DFT results

formula	symmetry	case	functional	remark	result	experiment
monoclinic Ba2Sr4N3H3	No. 12	+1.5% biaxial (010) strain at constant perpendicular cell length	r2SCAN meta-GGA	doubtful	hole mass (harmonic mean over directions) 2.159 m_e	-
hexagonal Ta4AuC2P	No. 187	-	r2SCAN meta-GGA	-	energy of formation -0.68 eV/atom	-
BiInSb2Te6	Imm2	+3.6% shear strain between [001] and [010]	DFT (PBEsol)	-	density of states within about 0.2 eV of the Fermi level 0.460 states/eV per atom; energy relative to the unstrained cell 0.138 meV/atom; shear stress 0.058 GPa	-
Na4SrAs2	R-3m	-	DFT (PBEsol)	-	calculated smallest direct gap 0.481 eV	-
tetragonal TaNb4W5	No. 123	-	DFT (PBEsol)	without LO-TO splitting	top optical phonon 264 cm-1	-
tetragonal K2TlNbO4	No. 121	-	DD-r2SCANH	-	calculated smallest direct gap 6.168 eV	-
Hf2Ir2Zn	P4/mbm	-	AM05	doubtful: it includes the strain energy of another functional's geometry	energy of formation -0.61 eV/atom	-
Mo2SSe2Te	P3m1	+3% biaxial strain in the (0001) plane, other dimensions held	LDA+SOC	doubtful: the gap is so narrow that the bands may be crossed or inverted	calculated smallest direct gap 0.305 eV	-
HfV2N	P4/nmm	-	PBEsol+DMFT	-	largest lasting moment of a d shell in the paramagnet 0.448 μB; largest instantaneous moment of a d shell 1.934 μB; mass enhancement of the quasiparticles 1.356	-
Mg12Zn2In3Ga	P-6	+3% biaxial strain in the (10-10) plane	DFT (PBEsol)	-	volume 21.6 Å³/atom	-
tetragonal Pt4NiAg	No. 123	spin polarisation off	BEEF-vdW	-	density of states within about 0.4 eV of the Fermi level 1.269 states/eV per atom	-
monoclinic DyIBr	No. 11	-	HSE06+D3(BJ)	-	volume 36.1 Å³/atom	-
hexagonal Zr4LiC2Bi	No. 187	-	vdW-DF-cx	-	density of states within about 0.2 eV of the Fermi level 0.583 states/eV per atom	-
tetragonal Au2CoSn	No. 123	-	DFT-LDA	-	energy of formation 0.20 eV/atom	-
rhombohedral Au2SnSb2	No. 166	(0001) in-plane biaxial strain of +1.5%	HSE06 hybrid DFT	-	calculated band gap 0.00 eV	-
monoclinic Ca2CoPt3	No. 12	-	DFT (PBEsol)	-	lattice constant a 8.816 Å; lattice constant b 5.409 Å; lattice constant c 5.160 Å; density 11.55 g/cm³; mean distance to the nearest neighbour 2.722 Å; β of the conventional cell 122.2 °	-
TiRh	P4/mmm	-3% uniaxial strain along [001]	PET-MAD-S 1.6 (machine-learned potential)	-	volume 14.8 Å³/atom	unstrained TiRh (P4/mmm): volume 14.95 Å³/atom (diffraction)
monoclinic La4OsRhFe2Si8	No. 8	(001) in-plane biaxial strain of +0.5%	optPBE-vdW	-	density of states within about 0.4 eV of the Fermi level 0.550 states/eV per atom; energy relative to the unstrained cell 0.604 meV/atom; mean in-plane stress, positive in tension 1.099 GPa	-
CdSnCl6	P312	-	DFT (PBEsol)	-	calculated smallest direct gap 1.529 eV	-
NiAuSn8	C222	-	LAK	doubtful: it includes the strain energy of another functional's geometry	energy of formation 0.19 eV/atom	-
orthorhombic Zr2TiPd2Si3	No. 36	-	MACE-MPA-0 (machine-learned potential)	-	lowest optical phonon at the zone centre (negative if imaginary) 67.60 cm⁻¹	-
BaAg2GeS4	I222	-	DFT (PBEsol)	-	shear modulus (Hill average) 17.86 GPa; Young's modulus (Hill average) 47.38 GPa; Poisson's ratio (Hill average) 0.327; longitudinal speed of sound in a polycrystal 3.712 km/s; transverse speed of sound in a polycrystal 1.883 km/s	-
tetragonal C2HgN2	No. 122	[110], [001] shear strain component = +4.5%	r2SCAN+D3(BJ)	-	calculated smallest direct gap 5.161 eV	-
trigonal PbRh2S6	No. 162	-	PBEsol+DMFT	-	largest lasting moment of a d shell in the paramagnet 0.181 μB; largest instantaneous moment of a d shell 1.234 μB; mass enhancement of the quasiparticles 1.148	-
trigonal S	No. 154	-	DFT-LDA	doubtful: it relaxed to a cell whose proportions differ from the given one's by over 8%	volume 20.7 Å³/atom	S (Fddd): volume 25.78 Å³/atom (diffraction)
monoclinic Bi3Sb2Te2	No. 12	-	PET-OMAD-S (machine-learned potential)	-	shear modulus (Hill average) 12.09 GPa; Young's modulus (Hill average) 33.00 GPa; Poisson's ratio (Hill average) 0.364; longitudinal speed of sound in a polycrystal 2.685 km/s; transverse speed of sound in a polycrystal 1.240 km/s; elastic Debye temperature 128.4 K	-
hexagonal GdHgGa	No. 194	-	DFT (PBEsol)	-	lattice constant a 4.612 Å; lattice constant c 7.133 Å; density 10.81 g/cm³; mean distance to the nearest neighbour 2.844 Å; shortest distance from Ga to its first shell of neighbours 2.663 Å; longest distance from Ga to its first shell of neighbours 2.663 Å	-
ramsdellite TiO2	-	-	QSGW	-	calculated band gap 5.14 eV	TiO2 (phase not stated): band gap 3.2 eV
MnPtTe	R3m	-	r2SCAN meta-GGA	-	net moment 0.00 μB/atom	-
rhombohedral Sc2Ge3S3Te3	No. 160	-	r2SCAN+rVV10	-	density of states within about 0.4 eV of the Fermi level 0.243 states/eV per atom	-
tetragonal HfZr2Hg3	No. 139	-	r2SCAN meta-GGA	-	calculated band gap 0.00 eV	-
rhombohedral Cu4Co3IrTe8	No. 166	-	r2SCAN meta-GGA	-	energy of formation 0.04 eV/atom	-